Calculated properties

According to r2SCAN+U, alpha-trilithium hexafluorovanadate (remark: without LO-TO splitting) has a highest zone-center phonon frequency of 626 cm⁻¹.
At the r2SCAN meta-GGA level, YAG (Y3Al5O12) [Ia-3d] (remark: without LO-TO splitting) shows a highest zone-center phonon frequency of 868 cm⁻¹. Measurements on it find a highest zone-centre phonon of 857 cm⁻¹ (garnet, powder, 300 K, Raman spectroscopy).
At the r2SCAN meta-GGA level, RhCoMnGe [F-43m] (remark: without LO-TO splitting) shows a highest zone-center phonon frequency of 260 cm⁻¹.
At the r2SCAN+U level, ULaO2Cl2 [P4mm] (remark: without LO-TO splitting) shows a highest zone-center phonon frequency of 465 cm⁻¹.
According to r2SCAN meta-GGA, Cr3GaZn2Se8 [R-3m] (remark: without LO-TO splitting) has a highest zone-center phonon frequency of 293 cm⁻¹.
At the r2SCAN meta-GGA level, HoPS [Pnma] (remark: without LO-TO splitting) shows a highest zone-center phonon frequency of 415 cm⁻¹.
At the r2SCAN meta-GGA level, Sc2P3N7 [P-421m] (remark: without LO-TO splitting) shows a highest zone-center phonon frequency of 1177 cm⁻¹.
According to r2SCAN+rVV10, SnAgLa3Se7 [P63] (remark: without LO-TO splitting) has a highest zone-center phonon frequency of 264 cm⁻¹.
At the r2SCAN+U level, Mn7YO12 [Im-3] (remark: has imaginary modes; without LO-TO splitting) shows a highest zone-center phonon frequency of 587 cm⁻¹.
According to r2SCAN+U, VNb2O6 [P42/mnm] (remark: has imaginary modes; without LO-TO splitting) has a highest zone-center phonon frequency of 793 cm⁻¹.
According to r2SCAN meta-GGA, erbium dititanate pyrochlore (remark: without LO-TO splitting) has a highest zone-center phonon frequency of 797 cm⁻¹.
According to r2SCAN meta-GGA, KH2PO3S [Cm] (remark: without LO-TO splitting) has a highest zone-center phonon frequency of 2730 cm⁻¹.